First-principles data

[PBEsol+DMFT] orthorhombic Pd5Ag3 (Cmmm, #65): largest lasting moment of a d shell in the paramagnet = 0.064 μB, largest instantaneous moment of a d shell = 0.637 μB, mass enhancement of the quasiparticles = 1.105
[r²SCAN+rVV10] monoclinic AuTlBr4 (C2/m, #12), biaxially strained by -2.25% in the (010) plane: longest distance from Au to its first shell of neighbours = 2.452 Å, strain normal to the (010) plane = 1.293 %
[DFT-r2SCAN] trigonal CSi3 (P3m1, #156): density of states within about 0.4 eV of the Fermi level = 0.148 states/eV per atom
[DFT-PBEsol] Hg3In3AsP2Se3 (Cm): transverse speed of sound in a polycrystal = 1.794 km/s, elastic Debye temperature = 198.7 K
[DFT-PBEsol] orthorhombic MgB2C2 (Pnnm, #58), under 20 GPa: volume = 8 Å³ per atom
[DFT-PBEsol] orthorhombic MgRuO4 (Pnc2, #30), (001) biaxial strain, ε∥ = +1.6%, ε⊥ = 0: lowest optical phonon at the zone centre (negative if imaginary) = 158.7 cm⁻¹
[MACE-MPA-0 (machine-learned potential)] EuSc2O4I (P4/mmm) (remark: without LO-TO splitting): highest zone-center phonon frequency = 487 cm⁻¹
[DFT-PBEsol] trigonal Ga2AlAsSb2 (P3m1, #156): bulk modulus = 56 GPa
[SOGGA] Hg3BeSe2Te2 (Pmm2): formation energy = -0.2 eV per atom
[DFT-r2SCAN] zinc silicate-III (Pnma, #62): volume = 12 Å³ per atom [observed: Zn2SiO4 (R-3): volume 12.46 Å³/atom (diffraction)]
[TM] orthorhombic CdPtAgAu5 (Immm, #71): density of states within about 0.4 eV of the Fermi level = 0.319 states/eV per atom
[r²SCAN+rVV10] monoclinic CoC2N2S2 (C2/m, #12): formation energy = 0.1 eV per atom [observed: formation enthalpy 101 kJ/mol (298 K)]